Calculated properties

HSE06@PBE run on InGaSSe, sheet, 180°-twisted bilayer, Se-on-S stacking finished: computed E_gap = 1.96 eV
PBE run on trigonal lithium niobate finished: computed E_gap = 3.51 eV; vs observed: optical gap = 3.94 eV (ferroelectric, congruent, UV-VIS absorption)
LAK run on tetragonal CuNiMnIn in P4/nmm, SL with (m, n) = (1, 1) finished: computed E_gap = 0.00 eV
HSE06 run on trigonal SnSTe in P3m1 finished: computed E_gap = 0.00 eV
HSE06 run on WS2, sheet, two layers, turned 180°, S over a hollow finished: computed E_gap = 1.99 eV
PBE run on tetragonal Pb2Sn2SeSTe2 in P4/mmm, SL with (m, n) = (1, 1) finished: computed E_gap = 0.00 eV
PBE+D3(BJ) run on tetragonal ordered In0.5Ga0.5P in P-4m2 finished: computed E_gap = 1.01 eV; vs observed: In0.5Ga0.5P (phase not stated): band gap = 1.8 eV
LDA run on trigonal BaMg2Bi2 in P-3m1 finished: computed E_gap = 0.38 eV
HSE06@PBE run on CaCl2, sheet, two layers, parallel, Cl over Ca finished: computed E_gap = 7.23 eV
HSE06@PBE run on monoclinic ordered ZnTe0.5S0.5 in Cm finished: computed E_gap = 1.77 eV; vs observed: ZnTe0.5S0.5 (alloy): band gap = 2.36 eV
PBEsol run on TaGa3 in I4/mmm finished: computed E_gap = 0.00 eV
PBE+D3(BJ) run on monoclinic SbAsSSeI2 in Pm, SL with (m, n) = (1, 1) finished: computed E_gap = 1.21 eV